According to r2SCAN, CuO (C2/c) has a computed E_g of 0.41 eV.
At the HSE06 level, NbSiBr7 (P3) shows a computed E_g of 1.57 eV.
According to r²SCAN+U+rVV10, manganese(III) hydroxide (#9) has a computed E_g of 0.48 eV.
At the HSEsol level, BaPb2F6 (P-62m) shows a computed E_g of 4.31 eV.
According to DD-r²SCANH with spin-orbit coupling, Sr2Bi2O5 (#62) has a computed E_g of 4.04 eV.
At the HSE06 level, LiPbCu2F7 (Cc) shows a computed E_g of 4.44 eV.
At the HSE06 level, WSb2O6 (Pc) shows a computed E_g of 3.01 eV. When WSb2O6 (P-1) is measured, the band gap is 2.42 eV (nanostructure, UV-vis absorption edge of a suspension).
According to HSE06, tin(IV) fluoride (#139) has a computed E_g of 5.42 eV.
At the r²SCAN+U level, Cr2VO6 (#8) shows a computed E_g of 0.00 eV.
According to HSE06, Tl2Hg3Se3S (#2) has a computed E_g of 1.85 eV.
At the HSE06 level, LiBeAs (#216) shows a computed E_g of 1.54 eV.
At the HSE06 level, magnesium tetraphosphide (#15) shows a computed E_g of 1.63 eV.
At the r2SCAN level, HfNbIr4B4 (#1) shows a computed E_g of 0.00 eV.
According to HSE06, PdZr2O5 (Cmmm) has a computed E_g of 2.16 eV.
At the r²SCAN+rVV10 level, Ti2Ta3C4F (#164) shows a computed E_g of 0.00 eV.
At the GW (G0W0 from r²SCAN) level, Ac2O2S (#139) shows a computed E_g of 4.45 eV.
At the HSE06 level, PtHg4Cl2 (#140) shows a computed E_g of 0.00 eV.
At the HSE06 level, bismuth indate (#148) shows a computed E_g of 2.84 eV.
According to r²SCANh, SrCuSeF (#129) has a computed E_g of 2.45 eV. Measurements on SrCuSeF (P4/nmm) find an optical gap of 2.8 eV (at an unstated temperature, by optical transmission, on a film).
According to HSE06, LiCaF3 (#62) has a computed E_g of 10.51 eV.
According to r2SCAN, LiYBi2 (#129) has a computed E_g of 0.00 eV.
According to PBE, hexagonal Mg2Ni has a computed E_g of 0.00 eV.
According to HSE06, KCuSe (#194) has a computed E_g of 1.35 eV.
According to HSE06, CsNaS (#62) has a computed E_g of 3.56 eV.
At the an optimally tuned hybrid level, CaB4O7 (Pmn21) shows a computed E_g of 10.52 eV.
According to PBE, zircon-type TmCrO4 (remark: 4f levels left out) has a computed E_g of 0.00 eV.
According to r2SCAN, MgMnInS4 (Imma) has a computed E_g of 0.00 eV.
According to HSE06, CuAlS2 (Pmc21) has a computed E_g of 2.93 eV. Measurements on CuAlS2 (chalcopyrite, I-42d) find a band gap of 3.5 eV (298 K).
At the HSE06 level, PbZnF6 (#148) shows a computed E_g of 4.27 eV.
According to HSE06, praseodymium oxyiodide (#129) (remark: 4f levels left out) has a computed E_g of 4.70 eV.
At the r²SCAN+rVV10 level, Lu3RhO6 (#14) shows a computed E_g of 2.14 eV.
At the PBE level, Sc4NiTe2 (#140) shows a computed E_g of 0.00 eV.